DFT results

ZrSiO₄ in Pmmm, No. 47 by DFT-PBEsol → formation energy -2.9 eV per atom; vs measured: ZrSiO4 (phase not stated): formation enthalpy = -2033.4 kJ/mol (298 K)
GeSSe in P63mc by revPBE0 → computed smallest direct gap 1.908 eV
HfTiV₂Pd₁₂ in I4/mmm, No. 139 by DFT-r2SCAN (remark: doubtful: it includes the strain energy of another functional's geometry) → formation energy -0.5 eV per atom
antiperovskite FeCo₃N, uniaxially strained by -1.2% along [110] by DFT-HSE06 → magnetic moment 1.6 μB per atom
Ga₄NP₂As in P3m1, No. 156 by DFT-PBEsol → formation energy -0.2 eV per atom
Sr₂VPtO₆ in Fm3̄m, No. 225 by DFT-r2SCAN → density 7.073 g/cm³, mean distance to the nearest neighbour 2.079 Å, lattice constant a 7.861 Å, mean distance from the V site to its 6 nearest neighbours 1.884 Å
LaZnGe in P6₃/mmc, No. 194 by PET-OMAD-S (machine-learned potential) (remark: without LO-TO splitting) → highest zone-center phonon 243 cm⁻¹
BaTiO3 in Amm2, +3.6% shear strain between [001] and [010] by DFT-HSE06 → mean distance to the nearest neighbour 2.044 Å, shortest distance from Ti to its first shell of neighbours 1.805 Å, longest distance from Ti to its first shell of neighbours 2.323 Å
Mg₄Zn₄S₇Se in P3m1, No. 156, (101̄0) plane strained biaxially by -3% by mBJ → computed smallest direct gap 3.444 eV
LiNbIrAl in F4̄3m, No. 216 by PET-OMAD-S (machine-learned potential) (remark: without LO-TO splitting) → highest zone-center phonon 434 cm⁻¹
BaZnGa₂ in Cmcm, No. 63 by r²SCAN+SOC → computed band gap 0.0 eV
SrBaNb2O6 in P4/mmm by SevenNet-l3i5 (machine-learned potential) (remark: without LO-TO splitting) → highest zone-center phonon 554 cm⁻¹
Au₃Cu in P6₃/mmc, No. 194 by WC → volume 16 Å³ per atom; vs measured: Au3Cu (Pm-3m): volume = 17.07 Å³/atom (diffraction)
TiCr₂AlC₂ in P6₃/mmc, No. 194 by DFT-HSE06 → magnetic moment 0.8 μB per atom
LuAgP₂ in P4/nmm, No. 129 by MACE-MPA-0 (machine-learned potential) → lowest optical phonon at the zone centre (negative if imaginary) -254.9 cm⁻¹
Pd₂AgGe in P4/mmm, No. 123 by DFT-PBEsol → bulk modulus 162 GPa
BaPbCoGe₂ in I4mm, No. 107 by DFT-PBEsol → formation energy -0.3 eV per atom
C₇H₉NO₂S in P1, No. 1, (100) plane strained biaxially by +0.75% by revM11 → computed smallest direct gap 10.60 eV
GeSe in P6₃mc, No. 186 by r²SCAN+rVV10 → energy relative to the Pmma structure 175.3 meV/atom
Ba₆MoWO₁₂ in R3̄, No. 148, (101̄0) plane strained biaxially by -1% by DFT-r2SCAN → energy relative to the unstrained cell 1.565 meV/atom, mean in-plane stress, positive in tension -1.182 GPa
Ti₂CoRuGe₂ in Pmc2₁, No. 26 by DFT-PBEsol → formation energy -0.6 eV per atom
Pt₃Te₂ in R32, No. 155 by WC → density of states within about 0.2 eV of the Fermi level 0.321 states/eV per atom
Nb₅W₄Mo in P4/mmm, No. 123 by DFT-PBEsol (remark: without LO-TO splitting) → highest zone-center phonon 262 cm⁻¹
rock-salt GaTe in Fm3̄m, No. 225 by DFT-r2SCAN → bulk modulus 54 GPa; vs measured: GaTe (C2/m): bulk modulus = 36.1 GPa (high-pressure diffraction)
NbCu2Al6 in Fmmm by DFT-PBEsol → density 4.747 g/cm³, mean distance to the nearest neighbour 2.596 Å, lattice constant a 4.356 Å, lattice constant b 9.226 Å, lattice constant c 13.30 Å, mean distance from the Cu site to its 14 nearest neighbours 2.871 Å
NbO in P4/nmm by PBEsol+U → density of states within about 0.2 eV of the Fermi level 0.728 states/eV per atom, mean Fermi velocity 3.370 10⁵ m/s
Fe₂CoMn₃ in P2/m, No. 10, (010) plane strained biaxially by -1.5% by DFT-HSE06 → magnetic moment 0.0 μB per atom
ScBiGa₂O₆ in P3̄, No. 147 by DFT-r2SCAN → electron effective mass 0.97 electron masses
WSbBi in C2/m, No. 12 by DFT-HSE06 → density of states within about 0.2 eV of the Fermi level 0.354 states/eV per atom
Fe5Pt6Mn in Cmmm by DFT-r2SCAN → density of states within about 0.4 eV of the Fermi level 0.612 states/eV per atom, spin polarisation near the Fermi level -51.80 %, largest spin moment on one atom 3.975 μB
UAg₂Si₂ in I4/mmm, No. 139 by DFT-PBEsol → formation energy -0.1 eV per atom
Ta₃MoN₂ in P3m1, No. 156, under biaxial strain of +3% in the (0001) plane, other dimensions fixed by optB88-vdW → computed band gap 0.0 eV